Computed values

| Compound | Space group | Case | Method | Remark | Volume per atom [Å3/atom] | experiment |
|---|---|---|---|---|---|---|
| Cs2AgScBr6 | Fm-3m | - | DFT (r2SCAN) | - | 33.4 | - |
| CaCuNiP2 | I-4m2 | - | DFT-PBEsol | - | 14.3 | - |
| Ga2S2Te | Cc | +1.5% uniaxial strain along [100] | DFT (LDA) | - | 24.5 | - |
| B2 MnPd | Pm-3m | (001) in-plane biaxial strain of -1.2% | DFT (r2SCAN) | not the ground state | 15.2 | unstrained MnPd (Pm-3m): volume = 15.63 Å³/atom (diffraction) |
| AuCu | C2/m | - | DFT (r2SCAN) | - | 14.5 | AuCu (P4/mmm): volume = 14.39 Å³/atom (diffraction) |
| cubic spinel zinc germanate | - | - | vdW-DF3-opt2 | - | 10.5 | Zn2GeO4 (R-3): volume = 13.41 Å³/atom (diffraction) |
| VIr3 | Pm-3m | - | DFT-PBEsol | - | 13.7 | volume = 13.83 Å³/atom (diffraction) |
| double perovskite Ba2HoSbO6 | - | (001) in-plane biaxial strain of -4.5% | DFT-PBEsol | not the ground state | 13.9 | - |
| Al2BAs3 | Imm2 | - | PET-OMat-S+D3(BJ) (machine-learned potential) | - | 19.5 | - |
| K2MgZnAu2Se4 | C222 | - | DFT (r2SCAN) | - | 27.0 | - |
| RbBrF2 | R-3m | - | DFT (r2SCAN) | - | 26.9 | - |
| Zr4AgAl3 | I4/mmm | - | r2SCAN-L | - | 19.3 | - |
| In6P3BiSb2 | P3m1 | - | PET-OMat-S (machine-learned potential) | - | 31.9 | - |
| rock-salt niobium carbide | Fm-3m | - | MEAM (force field) | - | 11.9 | volume = 11.16 Å³/atom (diffraction) |
| PtAg | Fddd | - | HISS | - | 16.2 | - |
| Ta2CoRu5 | I4/mmm | - | r2SCAN+SOC | - | 14.1 | - |
| HgZn4Se3Te2 | R3m | - | DFT-PBEsol | - | 25.7 | - |
| SiSn | Cm | pressurized to 1.5 GPa | PET-OMat-S (machine-learned potential) | - | 26.8 | - |
| MgTi | P-6m2 | - | optB88-vdW | - | 19.3 | - |
| palladium diantimonide | Fm-3m | - | DFT (r2SCAN) | - | 23.9 | PdSb2 (Pa-3): volume = 22.45 Å³/atom (diffraction) |
| Ba2La4SO7 | R3m | (0001) in-plane biaxial strain of +3% | DFT-PBEsol | - | 21.8 | - |
| Hf2MoCN2 | Imm2 | - | DFT-PBEsol | - | 11.2 | - |
| SrIrRhO6 | P312 | - | DFT-PBEsol | - | 13.6 | - |
| Au2AgBi3In2 | C222 | - | SevenNet-l3i5 (machine-learned potential) | doubtful: it relaxed to a cell whose proportions differ from the given one's by over 8% | 26.0 | - |